Task: estimate the rev-vdW-DF2 result for ordered WSe₁.₅S₀.₅ (space group No. 8).
Answer: volume 20.1 Å³ per atom

Task: estimate the DFT-PBE result for MgZn5Sb4 (space group P-42m) (at 4.5 GPa).
Answer: volume 24.3 Å³ per atom

Q: What does SevenNet-0 (machine-learned potential) give for PtAu₄ (space group No. 229)?
A: The volume is 23.2 Å³ per atom.

Q: What does DFT (LDA) give for hexagonal close-packed iridium?
A: The volume is 13.9 Å³ per atom.
Experimentally, Ir (Fm-3m) has a volume of 14.15 Å³/atom (diffraction).

Task: estimate the WC result for Sc₂S₂Se (space group No. 119) (P = 3 GPa).
Answer: volume 22.8 Å³ per atom

Task: estimate the DFT-PBE result for ErCo₆Si₆ (space group No. 191).
Answer: volume 12.3 Å³ per atom

Task: estimate the DFT-PBE result for GaAlP2 (space group R3m) (-3% biaxial strain in the (0001) plane).
Answer: volume 20.2 Å³ per atom

Task: estimate the EAM (force field) result for hcp Ag (space group P63/mmc).
Answer: volume 17.1 Å³ per atom
In the lab, it shows a volume of 17.81 Å³/atom (diffraction).